DFT results

Task: estimate the mTASK result for orthorhombic PdF₄ (Fdd2) ((001) in-plane biaxial strain of +1.6%).
Answer: calculated lowest direct bandgap 1.583 eV

Task: estimate the GW (G0W0@r²SCAN) result for rhombohedral PdMgF₆ (R-3) (lattice fixed to that of PdZnF₆).
Answer: calculated lowest direct bandgap 5.517 eV

Q: What does r2SCAN give for tetragonal Cu₂ZnHfSe₄ (I-42m)?
A: The calculated lowest direct bandgap is 1.185 eV.

Q: What does AM05 give for tetragonal Cs₂HfCl₄Br₂ (I4/mmm)?
A: The calculated lowest direct bandgap is 3.667 eV.

Task: estimate the rSCAN result for trigonal CsTlTiF₆ (P312) (lattice fixed to that of CsTlZrF₆).
Answer: calculated lowest direct bandgap 4.597 eV

Task: estimate the HSE06 result for Pb4Ge2S3Se3 (C2/m).
Answer: calculated lowest direct bandgap 0.694 eV

Task: estimate the HSE06 result for trigonal Mg₂Be₂SSe₃ (P3m1).
Answer: calculated lowest direct bandgap 3.966 eV

Task: estimate the r2SCAN result for MgTe (R3m).
Answer: calculated lowest direct bandgap 3.130 eV
As measured, MgTe (zincblende, F-43m) has a band gap of 3.4 eV (direct, low temperature).

Q: What does HSEsol give for TeO2 (Fdd2) (+2% uniaxial strain along [010], other dimensions held)?
A: The calculated lowest direct bandgap is 5.050 eV.
Measurements on unstrained TeO2 (alpha-TeO2 (paratellurite), P41212) find a smallest direct gap of 3.79 eV (powder, diffuse reflectance spectroscopy).

Q: What does DD-r²SCANH give for CuAu-ordered GaAlN₂ (under an applied pressure of 3 GPa)?
A: The calculated lowest direct bandgap is 4.918 eV.

Q: What does DD-r²SCANH give for tetragonal Ag₂GeMoN₄ (I-4) (lattice fixed to that of Na₂GeMoN₄)?
A: The calculated lowest direct bandgap is 2.273 eV.

Q: What does HISS give for orthorhombic Cs₂P₂SO₅ (Imm2) ((001) in-plane biaxial strain of +2%)?
A: The calculated lowest direct bandgap is 6.256 eV.

Task: estimate the r2SCAN result for orthorhombic RbTaO₃ (Cmmm) (lattice fixed to that of KTaO₃).
Answer: calculated lowest direct bandgap 3.188 eV

Q: What does rev-vdW-DF2 give for rhombohedral TiSiC₂ (R3m)?
A: The calculated lowest direct bandgap is 1.368 eV.

Q: What does HSE06 give for trigonal In₂AlAs₃ (P3m1)?
A: The calculated lowest direct bandgap is 1.010 eV.

Task: estimate the HSE06+D3(BJ) result for rhombohedral HfSnPtSe₆ (R3) ((0001) in-plane biaxial strain of +2.4%).
Answer: calculated lowest direct bandgap 1.364 eV, E(ε) − E(0) 10.01 meV per atom and average in-plane stress (tensile positive) 2.817 GPa